Compound; Symmetry; System; Theory; Remark; Result; expt.
tetragonal KRh2As2; I4/mmm, No. 139; -; r2SCAN; -; formation energy per atom -0.71 eV/atom; -
ZrHg; P4/mmm; (101) surface; r2SCAN; -; r²SCAN adsorption energy of H -0.82 eV; -
cubic NaPaO3; Pm-3m, No. 221; -; HSE06; -; calculated band gap 4.69 eV; -
orthorhombic HoCoGe; Pnma, No. 62; -; r2SCAN; 4f moments left out; net spin moment 0.00 Bohr magnetons per atom; saturation moment per atom 2.833 μB (polycrystal, 5 K, SQUID magnetization at 5 T)
CdGa4As4S; R3m; -; optB86b-vdW; -; "calculated density 5.10 g/cm3; energy above the convex hull of competing phases 4 meV per atom"; -
tetragonal ZrVSi; I4/mmm, No. 139; -; r2SCAN; -; volume 16.5 Å^3/atom; ZrVSi (P4/nmm): volume 16.41 Å³/atom (diffraction)
trigonal CaPbTeO6; P312, No. 149; -; r²SCAN+rVV10; -; volume 13.8 Å^3/atom; -
tetragonal GdMn2Ge2; I4/mmm, No. 139; -; r²SCAN, for its lowest face; -; "specific surface energy 1.04 J/m^2; electron work function 3.98 eV"; -
Ag2InGaO4; P-3m1; (11-20) surface; r2SCAN; -; surface energy σ 0.85 J/m^2; -
rhombohedral SrHfP2; R-3m, No. 166; -; r2SCAN; -; "shear modulus μ 58 GPa; Young's modulus 140 GPa"; -
orthorhombic BaAu; Pnma, No. 62; neutral vacant Au site; r2SCAN; -; M_tot(with vacancy) − M_tot(pristine) 0.00 μB; -
Mn6Ga2N; P4/mmm; -; r2SCAN; -; "elongation of the Wulff shape 1; degree of flatness of the equilibrium particle shape 1.052; proportion of the equilibrium particle surface occupied by the dominant facet type 43 %; Wulff-averaged surface energy 1.34 J/m^2; E_form (5 nm NP) -0.140 eV/atom; sphericity (Wulff construction) 0.92"; -
orthorhombic CaTeO4; Pbcn, No. 60; -; r2SCAN; -; "calculated density 4.63 g/cm3; energy above the convex hull of competing phases -49 meV per atom; cohesive energy 4.58 eV/atom"; -
trigonal SrZn4Te5; P3m1, No. 156; -; G0W0 with spin-orbit coupling; -; calculated band gap 1.74 eV; -
triclinic Cu16Zn7FeSn8Se24S8; P1, No. 1; -; r2SCAN; -; volume 22.2 Å^3/atom; -
pyrite-type NiS2; -; -; r2SCAN; -; "maximum local moment m_max 1.31 μB; magnetization 0.00 T; energy change from FM to the most stable non-FM ordering -90 meV per magnetic atom"; ordered moment 1.17 μB (for Ni, 4.2 K, neutron powder diffraction)
triclinic Ca8La8Mn7Fe8VO48; P1, No. 1; -; r²SCAN+U; -; formation energy per atom -2.74 eV/atom; -
monoclinic BiInO4; P2/c, No. 13; -; r2SCAN; -; "calculated density 8.22 g/cm3; energy above the convex hull of competing phases 28 meV per atom; cohesive energy 3.97 eV/atom"; -
(1 0 0) cubic MgHf3N4 surface; Pm-3m, No. 221; -; r2SCAN; on the MgHfN2 side of (100), with the saddle 0.75 eV below the gas; ΔE‡_diss from H2O(g) (r²SCAN) 0.00 eV; -
BaMg2N2; P-3m1; neutral N vacancy, N-rich; r2SCAN; -; defect formation energy 2.85 eV; -
monoclinic La2Ir2Si; C2/c, No. 15; S interstitial; r2SCAN; -; "E_b of one added S atom 1.31 eV; effective volume of one added sulfur atom 20.5 Å^3; total magnetic moment of the cell with one extra S atom relative to the pristine cell 0.00 μB"; -
cubic perovskite CsCaCl3; -; -; r²SCAN+rVV10; -; volume 31.0 Å^3/atom; -
(1 1 0) tetragonal YZr2N3 surface; I4/mmm, No. 139; -; PBEsol; -; E_vac − E_F 2.07 eV; -
tetragonal NaMgAs; P4/nmm, No. 129; -; r2SCAN; -; "shear modulus μ 23 GPa; Young's modulus 56 GPa"; -
(0 0 1) Ho2Ge2O7 pyrogermanate surface; -; -; r2SCAN; -; surface energy σ 1.21 J/m^2; -
(1 3 -1) monoclinic AgAu5 surface; C2/m, No. 12; -; r2SCAN; -; surface energy σ 0.89 J/m^2; -
Cu2ZnGeTe2S2; C2; (100) surface; HSE06, as a correction to r²SCAN+rVV10; -; "HSE06 ionization potential 4.91 eV; HSE06 electron affinity of the most stable surface 4.10 eV"; -
MgNiGe; Pnma; -; r2SCAN; -; volume 14.9 Å^3/atom; volume 15.25 Å³/atom (293 K, diffraction)
triclinic Sr3Al3N5; P-1, No. 2; -; r2SCAN; -; "depth of the hole polaron level 0.68 eV; E_ST(h⁺) 0.25 eV"; -
monoclinic Rb2Ge2S5; C2/c, No. 15; -; r²SCAN+rVV10; -; net spin moment 0.00 Bohr magnetons per atom; -
Tl2CdTe2; P21/c; -; r2SCAN; -; ε_elec from r2SCAN 11.86; -
hexagonal TlMo3S3; P63/m, No. 176; -; HSE06 with spin-orbit coupling; -; calculated band gap 0.00 eV; -